With LDA, we obtain for S substituting for Br in Ti2N2ClBr in Pmm2 (1 in 4) a computed widest gap near the Fermi level of 0.610 eV and a computed gap between filled and empty levels of 0.000 eV. With r2SCAN, we obtain for Vac(Al)^0 in hexagonal AlInO3 in P63/mmc, No. 194 (30-atom simulation cell) a computed widest gap near the Fermi level of 2.714 eV and a computed gap between filled and empty levels of 0.000 eV. With SevenNet-l3i5 (machine-learned potential), we obtain for rhombohedral ordered Hf0.2Zr0.4Ti0.4N in R3m, No. 160 a formation energy of -1.72 eV/atom. With PBEsol, we obtain for a tetragonal Cu3Si(100) slab in I4/mmm, No. 139 (d_slab = 7.2 Å) a density of states within about 0.2 eV of the Fermi level of 0.260 states/eV per atom. Calculations on Cs(Ag)^0 in tetragonal AgCsO in I4/mmm, No. 139 (36-atom supercell, elemental reference states) with MACE-MPA-0+D3(BJ) (machine-learned potential) yield a formation energy of -0.28 eV. Calculations on a rhombohedral PdZn(11-20) slab in R-3m, No. 166 (d_slab = 8.5 Å) with PBE yield a work function of 4.53 eV. Calculations on a trigonal Al3CuIr(11-20) slab in P3m1, No. 156 (d_slab = 8.4 Å) with revPBE yield a work function of 4.40 eV. Calculations on tetragonal CuTi2 in I4/mmm, No. 139 with r2SCAN yield a density of states within about 0.2 eV of the Fermi level of 0.473 states/eV per atom and a mean Fermi velocity of 3.608 10⁵ m/s. Experiment gives bulk GaN (wurtzite, P63mc) a band gap of 3.4 eV (optical). With PBE0@PBE, we obtain for the (11-20) surface of wurtzite GaN in P63mc (8.0 Å film) a computed smallest direct gap of 3.717 eV. Calculations on Al(Mg) in trigonal ordered Mg0.5Cd0.5S0.5Se0.5 in P3m1, No. 156 (1 of 9 replaced) with SevenNet-0 (machine-learned potential) yield a substitution energy of 0.39 eV. Calculations on a two-dimensional crystal of monoclinic NiO3P in C2/m, No. 12 (number of layers: 2) with PBE+U (remark: not the ground state) yield a largest spin moment on one atom of 1.719 μB. With PBE, we obtain for cubic ordered CdSe0.25S0.75 in P-43m, No. 215 (remark: doubtful: it includes the strain energy of another functional's geometry) an energy of mixing from CdSe and CdS in the F-43m structure of 4.645 meV/atom.